crystal  symmetry  system  method  remark  result  measured
two-layer pseudowollastonite (calcium metasilicate)  #15  Cu atom occupying a Ca lattice site (CuCa) (site 2 of 2), sublattice concentration 1/6  DD-r²SCANH  doubtful  calculated widest band gap in the vicinity of the Fermi level 7.338 eV  -
NaRaIrH6  #216  neutral interstitial O (O_i), supercell size: 36 atoms  r2SCAN  -  calculated widest band gap in the vicinity of the Fermi level 2.492 eV; calculated electronic gap between occupied and empty levels 0.000 eV  -
TiTa3O6  #148  P atom occupying an O lattice site (PO) (4-fold site), sublattice concentration 1/24  r2SCAN  doubtful: the moment doesn't fit the electron count, so bands are partly filled on this k-mesh  calculated widest band gap in the vicinity of the Fermi level 0.353 eV; calculated electronic gap between occupied and empty levels 0.000 eV  -
Ca3V2O8  C2/m  -  r²SCAN+D3(BJ)-ATM  -  calculated widest band gap in the vicinity of the Fermi level 3.946 eV; calculated electronic gap between occupied and empty levels 3.946 eV  Ca3V2O8 (R3c): optical gap = 3.55 eV (powder, UV-vis diffuse reflectance onset)
cubic cesium potassium antimonide  -  Rb atom occupying a Cs lattice site (RbCs), sublattice concentration 1/8  PBEsol  -  calculated widest band gap in the vicinity of the Fermi level 0.998 eV; calculated electronic gap between occupied and empty levels 0.998 eV  undoped CsK2Sb (Fm-3m): band gap = 1.0 eV
Mg2CdSn3O6  P1  N substituting for O (site 2 of 3), 1 in 12  PBE0  doubtful  calculated widest band gap in the vicinity of the Fermi level 1.387 eV  -
InGaAl4P6  P3m1  Ge substituting for In, 1 in 4  LDA  -  calculated widest band gap in the vicinity of the Fermi level 1.085 eV; calculated electronic gap between occupied and empty levels 0.000 eV  -
Cd5ZnSe5Te  P1  S substituting for Se (site 2 of 5), 1 in 10  evGW@r²SCAN  -  calculated widest band gap in the vicinity of the Fermi level 1.513 eV; calculated electronic gap between occupied and empty levels 1.513 eV  -
phosphorus  #38  -  r²SCAN+rVV10  -  calculated widest band gap in the vicinity of the Fermi level 1.001 eV; calculated electronic gap between occupied and empty levels 1.001 eV  P (black phosphorus (orthorhombic), Cmce): band gap = 0.33 eV (4.4 K, scanning tunneling spectroscopy)
fergusonite yttrium niobate  #15  Se atom occupying an O lattice site (SeO) (3-fold site), sublattice concentration 1/16  DD-RSH-CAM  -  calculated widest band gap in the vicinity of the Fermi level 4.400 eV; calculated electronic gap between occupied and empty levels 4.400 eV  undoped YNbO4 (C2/c): optical gap = 4.4 eV (luminescence excitation spectrum)
CdZnTe2  Cm  -  HSE06  -  calculated widest band gap in the vicinity of the Fermi level 1.762 eV; calculated electronic gap between occupied and empty levels 1.762 eV  -
Ba2SnBi2  #9  Sr atom occupying a Ba lattice site (SrBa) (7-fold site), sublattice concentration 1/12  HSE06  -  calculated widest band gap in the vicinity of the Fermi level 0.298 eV; calculated electronic gap between occupied and empty levels 0.298 eV  -